Simulation summary

| Compound | Space group | System | Method | Remark | Average volume per atom [Å³/atom] | measured |
|---|---|---|---|---|---|---|
| Mn-Fe-Ir compound MnFe11Ir4 | Pm-3m | (001)-plane biaxial strain: -1.6% | DFT-r2SCAN | - | 13 | - |
| Sb4S3 | R-3m | (0001)-plane biaxial strain: +1% | r²SCAN+rVV10 | - | 26 | - |
| Zn-Sc compound Zn5Sc3 | Cmmm | - | DFT-r2SCAN | - | 17 | - |
| SiC2N4 | Pn-3m | - | DFT-r2SCAN | - | 21 | - |
| Hf-Ir-In compound HfIrIn5 | P4/mmm | - | MS-B86bl | - | 22 | - |
| Sn2ZnMg3Si2O12 | P1 | - | DFT-r2SCAN | - | 11 | - |
| Ag-Cu-In compound AgCuIn | P-6m2 | under 3 GPa pressure | DFT-PBEsol | - | 16 | - |
| C18H12F4 | P-1 | - | rVV10 | doubtful: the cell isn't fully relaxed | 10 | volume 10.41 Å³/atom (183 K, diffraction) |
| copper thallium selenide CuTlSe2 | P-4m2 | - | MACE-MPA-0 (machine-learned potential) | - | 27 | CuTlSe2 (I-42d): volume 24.81 Å³/atom (diffraction) |
| Ti-Rh compound Ti2Rh | I4/mmm | under 5 GPa pressure | r²SCAN+SOC | - | 15 | - |
| lanthanum aluminum silicide LaAl2Si2 | P-3m1 | - | WC | - | 21 | - |
| In2Ba3O5Se | P4/mmm | - | DFT-r2SCAN | - | 19 | - |